## C11b FeAl2
DFT (r2SCAN) results
volume: 12.7 Å³/atom

## Ba16CuZn3Ga4N16 (Imm2)
optB86b-vdW results
volume: 22.0 Å³/atom

## ZnSnP2 (Pna21)
hybrid DFT (HSE06) results
volume: 22.8 Å³/atom

## Pt5Ga3 (Cmmm)
DFT (r2SCAN) results
volume: 14.9 Å³/atom
expt.: volume 14.74 Å³/atom (diffraction)

## Mg2OsH6 (Fm-3m)
DFT (r2SCAN) results
volume: 8.2 Å³/atom

## Sc3N2 (P-3m1)
r²SCAN+D4 results
volume: 14.0 Å³/atom

## Cs2Te3 (Pnma)
hybrid DFT (HSE06) results
volume: 47.3 Å³/atom

## SrBi2O4 (C2/m)
hybrid DFT (HSE06) results
volume: 20.2 Å³/atom

## WB2C2 (P-6m2)
DFT (r2SCAN) results
volume: 8.0 Å³/atom

## NbRhGe (F-43m)
r²SCAN+rVV10 results
volume: 17.3 Å³/atom

## tetradymite-type Bi2TeSe2
DFT (r2SCAN) results
volume: 32.2 Å³/atom
expt.: volume 29.43 Å³/atom (diffraction)

## xenotime YPO4 (I41/amd)
DFT (r2SCAN) results
volume: 12.0 Å³/atom
expt.: volume 11.94 Å³/atom (diffraction)